Computed values

formula & space group & case & functional & theoretical band gap [eV] & experimental value \\
\hline
Ga$_2$NAs & - & (11$\bar{2}$0) surface slab, thickness t ≈ 7 Å (ordered-cell indices), P substitution at the outermost As sites & r²SCAN+rVV10 & 0.86 & - \\
SiSn & C2/m & - & HSE06@PBE & 0.91 & - \\
KY$_2$CuS$_4$ & Cmcm, no. 63 & - & PBE & 0.93 & - \\
rutile-type SiO$_2$(001) surface & - & slab thickness = 8.1 Å & PBEsol & 2.51 & bulk SiO2 (P42/mnm): optical gap 8.75 eV (single crystal, 290 K, optical absorption threshold) \\
half-Heusler LiInSn(110) surface & F$\bar{4}$3m, no. 216 & slab thickness = 4.7 Å & PBEsol & 0.29 & - \\
Cr3Ga & Pm-3n & - & PBE & 0.00 & - \\
α-SnO & P4/nmm, no. 129 & nanosheet, 2-layer & rev-vdW-DF2 & 1.22 & SnO (P4/nmm): optical gap 4.2 eV (nanostructure, 1 layer, electron energy-loss onset) \\
ordered InAs$_{0.75}$Sb$_{0.25}$(11$\bar{2}$0) surface & P3m1, no. 156 & slab thickness = 8.9 Å & PBE & 0.91 & - \\
CuP$_2$ & P2$_1$/c, no. 14 & - & LDA & 0.75 & band gap 1.51 eV (optical absorption edge at room temperature) \\
GaAl$_2$As$_3$(11$\bar{2}$0) surface & P3m1, no. 156 & slab thickness = 6.0 Å & PBEsol & 0.20 & - \\
ZrO2 & P42/nmc & (100) surface, 5.4 Å film & r²SCAN+rVV10 & 3.11 & bulk ZrO2 (tetragonal, P42/nmc): band gap 5.8 eV \\
Li$_4$Zn$_4$AsP$_3$ & P$\bar{4}$3m, no. 215 & - & LDA & 0.81 & - \\
hexagonal ZnSe(10$\bar{1}$0) surface & - & slab thickness = 10.4 Å & LDA & 1.61 & bulk ZnSe (wurtzite, P63mc): band gap 2.8 eV (300 K, direct) \\
ordered MgSe$_{0.5}$S$_{0.5}$ & Cm, no. 8 & - & HSE06@PBE & 3.94 & - \\
ordered In$_{0.8}$Al$_{0.2}$As & Cm, no. 8 & - & r²SCAN+rVV10 & 0.38 & - \\
K3GaP2 & C2/c & (110) surface, 21.8 Å film & HSE06@PBE & 1.76 & - \\